Computed values

## Ir5RuU2 in P4/mmm, No. 123
r²SCAN results
V/N: 16.2 Å3/atom

## TlTe in Fm-3m
r²SCAN+rVV10 results
E_form: -0.22 eV atom⁻¹
experiment: TlTe (I4/mcm): formation enthalpy = -45 kJ/mol (at 298 K, by electromotive force measurements)

## ZrZnF6 in R-3, No. 148
r²SCAN+U results
crystal density: 3.82 g cm⁻³

## VPdF7 in Cm, No. 8
r²SCAN+U results
V/N: 14.2 Å3/atom

## BaHI in P4/nmm, No. 129
r²SCAN+rVV10 results
V/N: 28.5 Å3/atom
experiment: volume = 30.56 Å³/atom (diffraction)

## NiK3O3 in P2_1/m, No. 11
r²SCAN results
remark: the magnetic order is undecided
magnetic moment: 0.43 μB per atom

## CaBr2 in C2/c
r²SCAN+rVV10 results
min ω_opt(Γ): 29 1/cm
highest zone-centre phonon wavenumber with the longitudinal-optical (LO) correction: 258 1/cm

## NiCs3O4 in Pnma, No. 62
r²SCAN+U results
V/N: 23.0 Å3/atom